DFT results

When Ga2BNP2 [Cm] is calculated with DFT (r2SCAN), the enthalpy of formation is -0.39 eV atom⁻¹.
When AuMgCsSe2 [Cmme] is calculated with TASK, the theoretical bandgap energy is 3.65 eV.
We ran r²SCAN+rVV10 on Mg3VO4 [P2/c] (-1.2% biaxial strain in the (100) plane) and found that its net spin moment is 0.00 μ_B/atom.
We ran LDA (VWN) on CsPbBr3 [Cmcm] and found that its theoretical Eg (direct) is 2.664 eV.
We ran DFT (PBEsol) on Pd3Hf [Pm-3m] and found that its V/N is 15.4 Å3/atom. As measured, Pd3Hf (P63/mmc) has a volume of 15.57 Å³/atom (diffraction).
When SnPtScLi [F-43m] is calculated with DFT (PBEsol), the static relative permittivity is 24.1.
When Mo2TaSi6 [C222] is calculated with DFT (PBEsol), the theoretical bandgap energy is 0.00 eV.
We ran DFT (PBEsol) on ordered Hf0.5Zr0.5Mo2 [F-43m] and found that its DOS within ~0.2 eV of EF is 0.532 states/eV per atom.
We ran MACE-MPA-0 (machine-learned potential) on Sr4Sn4AsP3 [Cm] and found that its maximum zone-centre phonon frequency ω_max of the modelled cell is 311.0 1/cm and its SrSnAs–SrSnP mixing energy (Cmcm endmembers as reference) is 6.202 meV per atom.
When ordered NbAs0.25P0.75 [C2] (under biaxial strain of +1.5% in the (001) plane) is calculated with DFT (r2SCAN), the longest P–neighbour distance in the first coordination sphere is 2.616 Å and the strain component in the direction normal to (001) is -0.633 %.
When CdRb4P2 [R-3m] is calculated with r²SCAN-L, the enthalpy of formation is -0.42 eV atom⁻¹.
When Mg5CdS4Te2 [P3m1] is calculated with SevenNet-0 (machine-learned potential), the incompressibility is 44 GPa.
When AuAs [Imma] is calculated with DFT (PBEsol) (remark: without LO-TO splitting), the highest-frequency Γ mode without LO–TO splitting is 250 1/cm.
We ran DFT (r2SCAN) on Heusler AlCu2Ti (under biaxial strain of +1% in the (110) plane) and found that its lowest optical phonon frequency at Γ (imaginary shown as negative) is 134.1 1/cm.
We ran DFT (LDA) on Cu2SO [Fmmm] and found that its enthalpy of formation is -0.44 eV atom⁻¹.
We ran hybrid DFT (HSE06) on TiSi2 [P21/m] and found that its theoretical bandgap energy is 0.00 eV. As measured, TiSi2 (ε) has a band gap of 0 eV (metallic, no gap).